| Formula | Space group | System | Functional | Result | experiment |
|---|---|---|---|---|---|
| SrCaH4 | Pmn2_1, #31 | - | DFT-PBE | unit-cell parameter a 3.727 Å; b-axis length 6.137 Å; length of lattice vector c 7.033 Å; calculated density 2.720 g/cm3; mean distance to the closest neighbouring atom 2.359 Å; smallest interatomic separation 2.261 Å | - |
| MgGaAlO4 | Imma, #74 | zinc replacing magnesium, 1 out of 4 | DFT-PBEsol | unit-cell parameter a 5.779 Å; b-axis length 5.856 Å; length of lattice vector c 8.252 Å; mean dopant-site bond length (CN = 4) 1.962 Å; relative change in volume per atom -0.097 % | - |
| BiSb3Se2Te4 | P1, #1 | chlorine replacing selenium (site 2 of 2), 1 out of 6 | PBE+D3(BJ) | unit-cell parameter a 4.217 Å; b-axis length 7.436 Å; length of lattice vector c 10.06 Å; mean dopant-site bond length (CN = 3) 2.970 Å; relative change in volume per atom 0.777 % | - |
| SnGe3SSe3 | Pm, #6 | - | rVV10 | unit-cell parameter a 4.460 Å; b-axis length 3.980 Å; length of lattice vector c 11.35 Å | - |
| CuCrS2 | R3m | Sn substituting for Cr, 1 in 7 | DFT (r2SCAN) | unit-cell parameter a 3.573 Å; length of lattice vector c 18.29 Å; mean dopant-site bond length (CN = 7) 2.674 Å; relative change in volume per atom 3.193 % | - |
| RuNiSi2 | Pmn2_1, #31 | - | DFT (r2SCAN) | unit-cell parameter a 3.034 Å; b-axis length 5.422 Å; length of lattice vector c 6.201 Å; calculated density 7.029 g/cm3; mean distance to the closest neighbouring atom 2.334 Å; smallest interatomic separation 2.334 Å | - |
| Ga2Al2N3As | P3m1, #156 | cadmium replacing gallium (4-fold site), 1 out of 8 | DFT-PBE | unit-cell parameter a 3.361 Å; length of lattice vector c 11.42 Å; mean dopant-site bond length (CN = 4) 2.230 Å; relative change in volume per atom 1.218 % | - |
| TiSnS3Se | P3m1, #156 | phosphorus replacing selenium, 1 out of 4 | PBE+D3(BJ) | unit-cell parameter a 3.562 Å; length of lattice vector c 11.40 Å; mean dopant-site bond length (CN = 3) 2.456 Å; relative change in volume per atom -2.329 % | - |
| RuFe2Pt | P4/mmm, #123 | silver replacing ruthenium, 1 out of 8 | DFT-PBEsol | unit-cell parameter a 3.827 Å; length of lattice vector c 3.516 Å; mean dopant-site bond length (CN = 12) 2.685 Å; relative change in volume per atom 0.993 % | - |
| Ti2NbAl3 | P-3m1, #164 | - | DFT-PBEsol | unit-cell parameter a 4.508 Å; length of lattice vector c 5.486 Å | - |
| CrSiTe3 | R-3, #148 | - | rev-vdW-DF2 | unit-cell parameter a 6.813 Å; length of lattice vector c 20.41 Å | a = 6.772, c = 20.671 Å (layered rhombohedral, hexagonal setting, powder XRD) |
| VPtNi | Imm2 | Li substituting for Ni, 11.1% Li | DFT-PBE | unit-cell parameter a 2.693 Å; b-axis length 3.675 Å; length of lattice vector c 7.993 Å; mean dopant-site bond length (CN = 12) 2.668 Å; relative change in volume per atom 0.240 % | - |
| SnSiO4 | Cmmm, #65 | nitrogen replacing oxygen (3-fold site), 1 out of 16 | DFT-PBEsol | unit-cell parameter a 6.303 Å; b-axis length 6.465 Å; length of lattice vector c 2.962 Å; average distance from the impurity site to its closest neighbour 1.788 Å; relative change in volume per atom 0.998 % | - |
| rock salt PbTe | - | - | DFT-PBE | unit-cell parameter a 6.562 Å | a = 6.462 Å (cubic, 299 K) |
| face-centered cubic Th | - | - | DFT (r2SCAN) | unit-cell parameter a 5.060 Å; calculated density 11.90 g/cm3; mean distance to the closest neighbouring atom 3.578 Å; smallest interatomic separation 3.578 Å | a = 5.08 Å (fcc), density = 11.72 g/cm³ (α, face-centred cubic, 298 K) |
| Mg5ZnO6 | C2/m, #12 | gold replacing magnesium (site 3 of 3), 20% Au-doped | DFT-PBEsol | unit-cell parameter a 13.05 Å; b-axis length 3.075 Å; length of lattice vector c 6.302 Å; mean dopant-site bond length (CN = 6) 2.321 Å; relative change in volume per atom 8.800 % | - |
| Mn2FeSSe2 | P3m1, #156 | - | DFT-PBEsol | unit-cell parameter a 3.570 Å; length of lattice vector c 8.559 Å | - |
| ZnGa2O4 spinel | - | aluminum replacing zinc, 1 out of 4 | DFT-PBEsol | unit-cell parameter a 8.358 Å; mean dopant-site bond length (CN = 4) 1.836 Å; relative change in volume per atom 0.662 % | - |
| In2GaAlO6 | P-6m2, #187 | nitrogen replacing oxygen (next to 3 Al), 1 out of 18 | DFT-PBE | unit-cell parameter a 3.336 Å; length of lattice vector c 12.15 Å; mean dopant-site bond length (CN = 3) 1.957 Å; relative change in volume per atom 0.606 % | - |
| Na2H6SeSO10 | P1, #1 | potassium replacing sodium (site 1 of 2), 1 out of 4 | DFT (r2SCAN) | unit-cell parameter a 5.660 Å; b-axis length 5.656 Å; length of lattice vector c 8.185 Å; mean dopant-site bond length (CN = 6) 2.663 Å; relative change in volume per atom 5.608 % | - |
| epsilon-InSe | - | - | PBE+D3(BJ) | unit-cell parameter a 4.037 Å; length of lattice vector c 16.62 Å; calculated density 5.487 g/cm3; mean distance to the closest neighbouring atom 2.662 Å; mean layer spacing 8.309 Å | a = 4.005, c = 16.64 Å (X-ray diffraction); InSe (rhombohedral, R3m): density = 5.59 g/cm³ |
| MoReS4 | - | 2D slab | DFT (LDA) | unit-cell parameter a 3.061 Å; b-axis length 5.413 Å; vertical height h between the lowest and highest atoms 3.290 Å | - |
| HgZnSSe | P3m1, #156 | - | DFT-PBEsol | unit-cell parameter a 4.064 Å; length of lattice vector c 6.683 Å | - |
| SnSi5C6 | P3m1, #156 | - | DFT-PBE | unit-cell parameter a 3.182 Å; length of lattice vector c 15.69 Å | - |
| Ru2Pt | R32, #155 | - | DFT (r2SCAN) | unit-cell parameter a 4.733 Å; length of lattice vector c 13.10 Å | - |
| Bi3SbPO4Cl | P1, #1 | - | DFT-PBE | unit-cell parameter a 3.854 Å; b-axis length 6.628 Å; length of lattice vector c 8.028 Å; calculated density 7.614 g/cm3; mean distance to the closest neighbouring atom 2.344 Å; average distance d_avg from P to the 4 nearest atoms 2.892 Å | - |
| CuSbS2 | Pmn2_1, #31 | - | DFT-PBEsol | unit-cell parameter a 3.873 Å; b-axis length 10.78 Å; length of lattice vector c 3.873 Å; calculated density 5.121 g/cm3; mean distance to the closest neighbouring atom 2.402 Å; smallest interatomic separation 2.245 Å | CuSbS2 (chalcostibite, Pnma): density = 4.959 g/cm³ (natural mineral, specific gravity) |
| Al3InPAs3 | Pm, #6 | zinc replacing aluminum (next to 4 As), 1 out of 12 | DFT-PBEsol | unit-cell parameter a 6.684 Å; b-axis length 4.010 Å; length of lattice vector c 6.954 Å; mean dopant-site bond length (CN = 4) 2.421 Å; relative change in volume per atom -0.379 % | - |
| gamma-TiAl | P4/mmm, #123 | - | DFT-PBEsol | unit-cell parameter a 2.795 Å; length of lattice vector c 4.037 Å | TiAl (tetragonal P4/mmm): a = 2.831, c = 4.067 Å (phase in multiphase Ta-doped Ti-Al alloy, XRD Rietveld refinement) |
| GeSi3O8 | Cmmm, #65 | aluminum replacing silicon (site 2 of 2), 1 out of 6 | DFT-PBEsol | unit-cell parameter a 6.012 Å; b-axis length 6.101 Å; length of lattice vector c 5.496 Å; mean dopant-site bond length (CN = 6) 1.869 Å; relative change in volume per atom 1.936 % | - |
| SnSi2Ge3 | P3m1, #156 | tantalum replacing tin, 1 out of 4 | DFT-PBE | unit-cell parameter a 4.045 Å; length of lattice vector c 10.22 Å; mean dopant-site bond length (CN = 4) 2.530 Å; relative change in volume per atom -1.642 % | - |
| Al2AsSb | R3m | - | DFT-PBEsol | unit-cell parameter a 4.188 Å; length of lattice vector c 20.58 Å | - |